Simulation summary

Cs<sub>3</sub>Sc<sub>3</sub>PaSe<sub>8</sub> in R-3m; r2SCAN+rVV10; atomic volume: 31.1 Å3/atom
Zr<sub>5</sub>NiAs<sub>3</sub> in P6<sub>3</sub>/mcm; r2SCAN; atomic volume: 18.1 Å3/atom
Fe7Ir in P4/mmm; r2SCAN; atomic volume: 12.2 Å3/atom
Y3RuGa3Ge2 in P-62m; r2SCAN; atomic volume: 19.7 Å3/atom
NbV<sub>2</sub>W<sub>2</sub> in R-3m; r2SCAN; atomic volume: 15.3 Å3/atom
C<sub>4</sub>H<sub>16</sub>Cl<sub>2</sub>N<sub>8</sub>NiS<sub>4</sub> in I4; r2SCAN+rVV10; atomic volume: 11.4 Å3/atom
C<sub>11</sub>H<sub>14</sub>ClNO<sub>3</sub>S in P-1; r2SCAN+rVV10; atomic volume: 10.0 Å3/atom
CaV<sub>2</sub>(HPO<sub>4</sub>)(PO<sub>4</sub>)<sub>2</sub> in P2<sub>1</sub>/c; r2SCAN+U; atomic volume: 10.9 Å3/atom
Ti<sub>3</sub>Te in Pm-3n; r2SCAN; atomic volume: 17.5 Å3/atom
CoNiP<sub>2</sub> in Pmc2<sub>1</sub>; r2SCAN; atomic volume: 11.8 Å3/atom
Zr<sub>6</sub>RuIr in I4/mmm; r2SCAN; atomic volume: 20.2 Å3/atom
Sc<sub>3</sub>HfCo<sub>4</sub> in Pmmm; r2SCAN; atomic volume: 15.5 Å3/atom
BaAu<sub>3</sub>Al in Immm; r2SCAN; atomic volume: 24.6 Å3/atom
K<sub>3</sub>GeTe<sub>3</sub> in C2/c; r2SCAN+rVV10; atomic volume: 36.7 Å3/atom [lab value: volume = 37.66 Å³/atom (diffraction)]
NaZr2(PO4)3 in R-3c; r2SCAN; atomic volume: 14.3 Å3/atom [lab value: volume = 14.15 Å³/atom (diffraction)]
Rb<sub>3</sub>VF<sub>6</sub> in C2/m; r2SCAN+U; atomic volume: 18.5 Å3/atom
Ti<sub>2</sub>Ni<sub>3</sub>Cu<sub>3</sub> in R32; r2SCAN; atomic volume: 12.2 Å3/atom
MnIr<sub>2</sub>Ga<sub>8</sub> in C2/m; r2SCAN; atomic volume: 17.8 Å3/atom
Cs<sub>3</sub>ScNp<sub>2</sub>Se<sub>6</sub> in C2/m; r2SCAN+rVV10; atomic volume: 32.2 Å3/atom
RbKUCl<sub>6</sub> in P-31c; r2SCAN+U; atomic volume: 37.0 Å3/atom
CrFe<sub>2</sub>Pt<sub>8</sub> in C2/m; r2SCAN; atomic volume: 14.7 Å3/atom
ScMgGa in P6<sub>3</sub>/mmc; r2SCAN; atomic volume: 19.2 Å3/atom
AgAsO<sub>3</sub> in R-3; r2SCAN; atomic volume: 11.9 Å3/atom [lab value: AgAsO3 (Pca21): volume = 13.57 Å³/atom (diffraction)]
PuFeH<sub>5</sub> in Immm; r2SCAN; atomic volume: 8.0 Å3/atom
Mg<sub>2</sub>ZrPd in F-43m; r2SCAN; atomic volume: 18.5 Å3/atom
K1 Pb2 Rb3 Zn2 in Pm, monoclinic; r2SCAN; atomic volume: 39.6 Å3/atom
CaLaNi<sub>17</sub> in R3m; r2SCAN; atomic volume: 12.6 Å3/atom
Sr2YAg2 in P4/mbm; r2SCAN; atomic volume: 31.5 Å3/atom
As<sub>8</sub>Se<sub>9</sub> in R-3m; r2SCAN+rVV10; atomic volume: 23.0 Å3/atom
HfRhIrIn in I-4m2; r2SCAN; atomic volume: 16.8 Å3/atom
PbMgMn<sub>2</sub>Cl<sub>8</sub> in P2/m; r2SCAN+U+rVV10; atomic volume: 24.1 Å3/atom
MnSn<sub>4</sub> in I4/mmm; r2SCAN; atomic volume: 25.6 Å3/atom